{"formula": "FeScIrO6", "sg": "P-31c", "xc": "r²SCAN+U", "first-neighbor distance r(Ir–O) [Å]": 1.93, "first-neighbor distance r(Fe–O) [Å]": 2.04, "first-neighbor distance r(Sc–O) [Å]": 2.08}
{"formula": "Nb3B2", "sg": "P4/mbm", "xc": "r²SCAN", "relative volume increase due to zero-point motion [% of volume]": 0.51, "equilibrium volume at 300 K [Å³ per atom]": 12.79, "crystal density (300 K) [g/cm^3]": 7.80, "B_static [GPa]": 244, "0 K bulk modulus [GPa]": 240, "300 K bulk modulus [GPa]": 238, "measured": "density 7.99 g/cm³ (D5a, tetragonal, calculated from lattice constants, X-ray)"}
{"formula": "ZrAuGa", "sg": "P-6m2", "xc": "r²SCAN", "plasma frequency ωp [eV]": 2.3, "RMS Fermi speed [×10⁶ m/s]": 0.30, "ħω_ln [meV]": 13, "Allen–Dynes root-mean-square phonon frequency ω2 [meV]": 15, "λ⟨ω²⟩ [meV²]": 71, "median phonon energy weighted by α²F(ω)/ω [meV]": 12}
{"formula": "SeS", "sg": "P1", "xc": "r²SCAN+rVV10 and r²SCAN", "remark": "signs depend on the cell's orientation", "piezoelectric constant d31 [pC/N]": 2.1, "piezoelectric constant d32 [pC/N]": -2.4, "piezoelectric constant d33 [pC/N]": 0.0, "piezoelectric constant d34 [pC/N]": -5.0, "piezoelectric constant d35 [pC/N]": -10.4, "piezoelectric constant d36 [pC/N]": 11.1}
{"formula": "brownmillerite Sr2In2O5", "case": "negative charge carriers (e⁻)", "xc": "HSE06 with spin–orbit coupling", "Seebeck coefficient (1e+18 cm⁻³ doping, 600 K) [μV/K]": -441, "Seebeck coefficient (1e+19 cm⁻³ doping, 600 K) [μV/K]": -248, "Seebeck coefficient (1e+20 cm⁻³ doping, 600 K) [μV/K]": -90}
{"formula": "ZnIn2Te4", "sg": "I-42m", "xc": "r²SCAN+rVV10", "remark": "without LO-TO splitting", "highest-frequency Γ mode without LO–TO splitting [cm-1]": 183, "measured": "ZnIn2Te4 (I-4): highest zone-centre phonon 171 cm⁻¹ (far-infrared reflectivity)"}
{"formula": "TiTaV2O6", "sg": "P1", "xc": "r²SCAN+U", "average on-site force constant of Ti [N/m]": 246, "average on-site force constant of Ta [N/m]": 434, "average on-site force constant of V [N/m]": 234, "average on-site force constant of O [N/m]": 204}
{"formula": "Zr2S", "sg": "Pnnm", "case": "at 600 K", "xc": "r²SCAN", "frequency below which phonons contribute 50% of κL [cm-1]": 69, "frequency below which phonons contribute 90% of κL [cm-1]": 131}
{"formula": "Li3TbBi2", "sg": "P-3m1", "xc": "HSE06", "intrinsic electrical conductivity divided by the relaxation time at 300 K [×10¹⁸ per Ω m s]": 1.3, "intrinsic electrical conductivity divided by the relaxation time at 600 K [×10¹⁸ per Ω m s]": 4.3, "intrinsic electrical conductivity divided by the relaxation time at 900 K [×10¹⁸ per Ω m s]": 8.2}
{"formula": "MgMn3Se4", "sg": "Pmn21", "case": "at 300 K", "xc": "r²SCAN+rVV10", "κL ∥ a (within one 100 nm grain) [W/(m K)]": 3.8, "κL along b in a single 100 nm grain [W/(m K)]": 3.6, "lattice contribution to the thermal conductivity along c within one grain of size 100 nm [W/(m K)]": 4.0}
{"formula": "Co2Al9", "sg": "P21/c", "xc": "r²SCAN", "Tc (μ* = 0.10) [K]": 0.00, "Tc (μ* = 0.16) [K]": 0.00}
{"formula": "PrP3O9", "sg": "C2221", "xc": "r²SCAN", "E_f [eV/atom]": -2.7}
{"formula": "CaBi2SnO8", "sg": "Cmmm", "xc": "r²SCAN", "remark": "without LO-TO splitting", "highest-frequency Γ mode without LO–TO splitting [cm-1]": 691}
{"formula": "rhombohedral NdOF", "xc": "r²SCAN", "ω_max [cm-1]": 554, "highest zone-centre LO frequency [cm-1]": 554, "arithmetic mean of the phonon frequencies [cm-1]": 274, "Debye characteristic temperature from the first moment of the phonon spectrum [K]": 526, "largest phonon DOS gap [cm-1]": 0, "zero-point vibrational energy (ZPVE) [meV atom⁻¹]": 51.0}
{"formula": "SrInF5", "sg": "C2/c", "xc": "HSE06", "ε∞": 1.96, "refractive index": 1.40, "birefringence δ": 0.009, "sub-bandgap reflectance": 0.028, "electronic polarizability αe [Å³ per formula unit]": 7.24}
{"formula": "TeOF2", "sg": "P21", "xc": "r²SCAN", "single-crystal elastic constant C11 [GPa]": 39.5, "single-crystal elastic constant C12 [GPa]": 15.6, "single-crystal elastic constant C13 [GPa]": 12.3, "single-crystal elastic constant C22 [GPa]": 26.7, "single-crystal elastic constant C23 [GPa]": 14.8, "single-crystal elastic constant C33 [GPa]": 41.5}